Calculated properties

[r²SCAN+D3(BJ)] Cd2PCl, (11-20) thin film, ≈9-Å-thick layer with the outermost P substituted by As, indices in the ordered crystal's lattice basis: electron affinity = 4.20 eV
[GGA-PBEsol] CrMo3N4 in P-6m2, (11-20) facet, 7.0 Å thick (remark: doubtful: it includes the strain energy of another functional's geometry): surface energy = 2.73 J/m²
[r²SCAN] Ca3Ag3SbPAs in P-6 (remark: doubtful: it includes the strain energy of another functional's geometry): energy of mixing from Ca3Ag3P2As and Ca3Ag3Sb2As in the P31m structure = 13.02 meV/atom
[GGA-PBEsol] AlF3 in Pm-3m, point defect V_{Al} (q = 0), 32-atom host supercell, Al-rich regime: defect formation energy = 17.98 eV
[GGA-PBEsol] WK2Cl6 in Fm-3m (remark: doubtful): density of states within about 0.4 eV of the Fermi level = 0.743 states/eV per atom
[GGA-PBEsol] Zn2PdTi in P4/mmm: energy of formation = -0.36 eV per atom
[PET-OMat-S (machine-learned potential)] AlInSc2YN5 in Imm2: volume = 11.9 Å³ per atom
[MACE-MPA-0 (machine-learned potential)] AlIn2PAs2 in Cm, point defect Al_{i} (q = 0), 30-atom simulation cell, with respect to the elemental phases: defect formation energy = 2.07 eV
[GGA-PBE] RuNiAl2 in P4/mmm, neutral Ru vacancy, 32-atom cell, from the pure elements: defect formation energy = 2.00 eV
[r²SCAN+rVV10] MoWC in P21/c: density of states within about 0.4 eV of the Fermi level = 0.507 states/eV per atom
[PBE+D3(BJ)] Hf3S4Se2 in Cm: energy of formation = -1.58 eV per atom
[GGA-PBEsol] CrMgO4 in I41/amd, (1 1 0) facet, 7.0 Å thick (remark: doubtful): computed band gap = 1.88 eV
[GGA-PBE] ordered In0.25Ga0.75Sb in R3m, (11-20) facet, 8.9 Å thick: electron affinity = 3.98 eV
[PBE0@PBE] SnGeO4 in Cmmm, (010) surface, 6.6 Å film: computed smallest direct gap = 3.622 eV
[LDA] Sb2SeTe2 in R3m, sheet, 1 layer (remark: doubtful): ionization potential = 5.68 eV
[GGA-PBEsol] ordered InSe0.5S0.5, point defect As_{Se} in a sheet, sublattice concentration 1/8: lattice constant a = 3.945 Å, lattice constant b = 6.828 Å, height between the outermost atoms = 5.441 Å, mean distance from the doped site to its 3 nearest neighbours = 2.581 Å, change in area per atom = 1.274 %
[GGA-PBEsol] TaYO4 in I-4m2, (1 0 0) facet, 4.0 Å thick: computed band gap = 4.31 eV [measured: bulk TaYO4 (phase not stated): optical gap 5.2 eV (luminescence excitation spectrum)]
[PBE+D3(BJ)] ReMoS2Te2 in Cm: computed band gap = 0.00 eV
[GGA-PBEsol] CdBeSSe in R3m, (11-20) facet, 7.7 Å thick: computed smallest direct gap = 2.251 eV
[GGA-PBEsol] Si2CGe in P-4m2, neutral C vacancy, 32-atom cell, from the pure elements (remark: doubtful): defect formation energy = 0.13 eV
[SCAN] ordered GaSb0.75P0.25 in P-43m: density of states within about 0.4 eV of the Fermi level = 0.027 states/eV per atom
[MACE-MPA-0 (machine-learned potential)] ordered AlAs0.5Sb0.5 in R3m, point defect V_{Sb} (q = 0), 28-atom simulation cell, with respect to the elemental phases: defect formation energy = 2.42 eV
[PET-OMAD-S (machine-learned potential)] L12 Au3Pd in Pm-3m, (1 1 1) facet, 7.1 Å thick: surface energy = 1.16 J/m²
[GGA-PBE] HfSiC2 in R3m, (11-20) facet, 9.9 Å thick: mean distance to the nearest neighbour = 1.939 Å, distance between the film's outermost nuclei = 8.646 Å, shortest distance between two atoms = 1.818 Å
[PBE+D3(BJ)] stranskiite (Zn2CuAs2O8), (0 0 1) facet, 6.3 Å thick: net moment = 0.08 μB per atom
[HSE06@PBE] ordered Cd0.5Zn0.5Te in P3m1, (11-20) facet, 4.5 Å thick: electron affinity = 3.01 eV
[GGA-PBEsol] CdI2-type NiTe2, (10-10) facet, 9.9 Å thick: work function = 4.76 eV [measured: NiTe2 (P-3m1): work function 4.5 eV (single crystal, (0001) face, 300 K, low-energy cutoff in two-photon photoemission)]
[r²SCAN] antifluorite Li2S, point defect V_{S} (q = 0), 48-atom host supercell: mean outward shift of the defect site's first shell of neighbours = 0.006 Å, largest shift of a host atom = 0.006 Å
[MACE-MPA-0 (machine-learned potential)] Sn2Ge3Si3 in Pm, neutral Sn vacancy (site 1 of 2), 32-atom cell, from the pure elements: defect formation energy = 1.44 eV
[GGA-PBE] delafossite AlAuO2 in R-3m (remark: doubtful: it includes the strain energy of another functional's geometry): energy of formation = -1.85 eV per atom
[LDA] Cu3InO2 in P2, (1 0 0) facet, 4.5 Å thick: electron affinity = 5.09 eV
[GGA-PBE] InGa2Al2As5 in R3m, (11-20) surface, 6.1 Å film (remark: doubtful: it includes the strain energy of another functional's geometry): surface energy = 0.59 J/m²